| crystal | space group | case | functional | remark | result | experiment |
|---|---|---|---|---|---|---|
| AuSe | No. 12 | - | r2SCAN meta-GGA | - | E$_f$ -0.13 eV/atom | formation enthalpy -7.9 kJ/mol, or -0.0409 eV/atom (monoclinic, 298 K) |
| CoS$_2$ | No. 205 | - | r2SCAN+rVV10 | - | unit-cell edge length a 5.504 Å | a = 5.535 Å (pyrite) |
| spinel MnCr2S4 | Fd-3m | - | optB88-vdW | - | unit-cell edge length a 10.038 Å | a = 10.129 Å (spinel) |
| polydymite (Ni$_3$S$_4$) | - | - | optB86b-vdW | - | net magnetization 0.00 μB per atom | - |
| CsCl-type CoHf | - | - | LAK | - | local spin moment on Hf 0.28 μ_B; local spin moment on Co 1.64 μ_B | - |
| ZnB12O14(OH)10 | P21/c | - | SCAN | - | cell volume per atom 8.8 Å^3/atom | volume 8.94 Å³/atom (296 K, diffraction) |
| spinel CoCr2O4 | Fd-3m | - | r2SCAN meta-GGA | - | local spin moment on Cr 2.40 μ_B | - |
| HgSO$_4$ | No. 31 | - | BEEF-vdW | - | calculated E$_{gap}$ 1.38 eV | band gap 4.13 eV (298 K, UV-Vis-NIR transmittance) |
| zinc blende AlP | - | - | PBE0 | - | calculated lowest direct bandgap 4.85 eV | smallest direct gap 3.62 eV |
| B1 AgF | - | - | PET-OMATPES (a learned potential that was trained on r2SCAN), at its own relaxed structure and not DFT's | - | E$_f$ -1.14 eV/atom | formation enthalpy -202.9 kJ/mol (298 K) |
| Sm$_2$O$_3$ | No. 12 | r²SCAN-relaxed geometry | HSE06 hybrid DFT | 4f levels left out | calculated E$_{gap}$ 5.26 eV | Sm2O3 (B-form, C2/m): optical gap 5.04 eV (film, 298 K, UV absorption edge) |
| sperrylite (PtAs$_2$) | - | - | revTPSS | - | cell volume per atom 17.9 Å^3/atom | volume 17.70 Å³/atom (diffraction) |